Simulation summary

Calculations on Sc3Au2In in P4/mmm with PBEsol yield a formation enthalpy of -0.72 eV per atom.
Calculations on P4S3 in R-3m with SevenNet-l3i5 (machine-learned potential) (remark: doubtful: it includes the strain energy of another functional's geometry) yield a formation enthalpy of 0.12 eV per atom. In the lab, P4S3 (Pnma) shows a formation enthalpy of -37 kcal/mol, or -0.229 eV/atom (298 K).
Calculations on Fe6O in P-31m with r²SCAN yield a formation enthalpy of -0.19 eV per atom.
With PET-MAD-S 1.6 (machine-learned potential), we obtain for CaHgGe in Pnma a formation enthalpy of -0.50 eV per atom.
With r²SCAN, we obtain for Ni2RuAl4 in R3m a formation enthalpy of -0.20 eV per atom.
Calculations on TaW4ZrN6 in P-6m2 with WC (remark: doubtful: it includes the strain energy of another functional's geometry) yield a formation enthalpy of -0.91 eV per atom.
With r²SCAN, we obtain for IrNiCoCu in P3m1 a formation enthalpy of 0.07 eV per atom.
With PBEsol, we obtain for V2MoSi5C8 in R3m a formation enthalpy of 0.05 eV per atom.
With r²SCAN+SOC, we obtain for Sr3Mg3In2Ga in P-62m a formation enthalpy of -0.38 eV per atom.
With r²SCAN+rVV10, we obtain for Mg2Zr2PdAuIn2 in P-4m2 (remark: doubtful: it includes the strain energy of another functional's geometry) a formation enthalpy of -0.44 eV per atom.
With RPA@PBEsol, we obtain for Na2LiCoH6 in Fm-3m (remark: doubtful: it includes the strain energy of another functional's geometry) a formation enthalpy of -0.26 eV per atom.
With HSE06, we obtain for Pd3Cu2 in R-3m a formation enthalpy of -0.14 eV per atom.
With r²SCAN, we obtain for Re6IrCo in P4/mmm a formation enthalpy of -0.01 eV per atom.
Calculations on LaSb in P4/mmm with RPA@r²SCAN yield a formation enthalpy of -1.13 eV per atom. Experimentally, LaSb (Fm-3m) has a formation enthalpy of -261.1 kJ/mol (300 K, direct-reaction isoperibol calorimetry).
With HSE06, we obtain for ZrCo3Ge2Si2 in Pm a formation enthalpy of -0.10 eV per atom.
Calculations on Mo2TiSiC4 in P3m1 with PBEsol yield a formation enthalpy of 0.19 eV per atom.